DFT results

Crystal & Symmetry & System & Theory & Remark & Electron affinity χ [eV] & experiment \\
\hline
rutile GeO2 & P42/mnm & (101) surface, 7.3 Å film & DFT (LDA) & - & 5.86 & - \\
ordered Cd$_{0.5}$Zn$_{0.5}$S & P3m1, No. 156 & (11$\bar{2}$0) slab, 7.9 Å thin film & PBE+D3(BJ) & - & 3.92 & - \\
2H-tungsten ditelluride & - & sheet, thickness of 3 layers & PBE0@PBE & - & 3.18 & - \\
PtS2 & P-3m1 & sheet, 5 layers & DFT (LDA) & - & 5.22 & - \\
Bi$_{2}$MnTe$_{4}$ & - & sheet & DFT (r2SCAN) & - & 4.00 & - \\
hexagonal cadmium telluride & - & (10$\bar{1}$0) slab, 12.1 Å thin film & hybrid DFT (HSE06) & - & 3.83 & CdTe (F-43m): electron affinity 4.28 eV \\
ordered Al$_{0.75}$Ga$_{0.25}$P & Cm, No. 8 & (010) slab, 9.6 Å thin film & PBE0@PBE & - & 3.41 & - \\
BiSbSTe2 & R3m & sheet, 1 layer & MS2 & doubtful & 4.01 & - \\
ordered W$_{0.5}$Mo$_{0.5}$S$_{2}$ & Pmmn, No. 59 & sheet, thickness of 2 layers & DFT (LDA) & - & 4.17 & - \\
GaInS$_{3}$ & R32, No. 155 & (10$\bar{1}$0) slab, 7.4 Å thin film & DFT (PBE) & - & 4.79 & - \\
AlGaO$_{3}$ & R$\bar{3}$, No. 148 & (0001) slab, 4.4 Å thin film & DFT (PBE) & - & 3.01 & - \\
SSb$_{4}$Se$_{2}$Te$_{3}$ & Cm, No. 8 & sheet, thickness of 2 layers & PBE+D3(BJ) & doubtful & 4.71 & - \\
gallium antimonide-I & - & (110) slab, 13.0 Å thin film & hybrid DFT (HSE06) & - & 3.78 & electron affinity 4.06 eV (single crystal, (110) face, photoelectric threshold minus gap) \\
Ga$_{3}$Se$_{2}$Te & - & sheet & HSE06@PBE & - & 3.59 & - \\
GeO$_{4}$Ti & Pmn2$_{1}$, No. 31 & (100) slab, 4.4 Å thin film & DFT (PBE) & - & 5.64 & - \\
Al$_{5}$As$_{3}$PSb & R3m, No. 160 & (11$\bar{2}$0) slab, 4.0 Å thin film & DFT (PBEsol) & - & 3.80 & - \\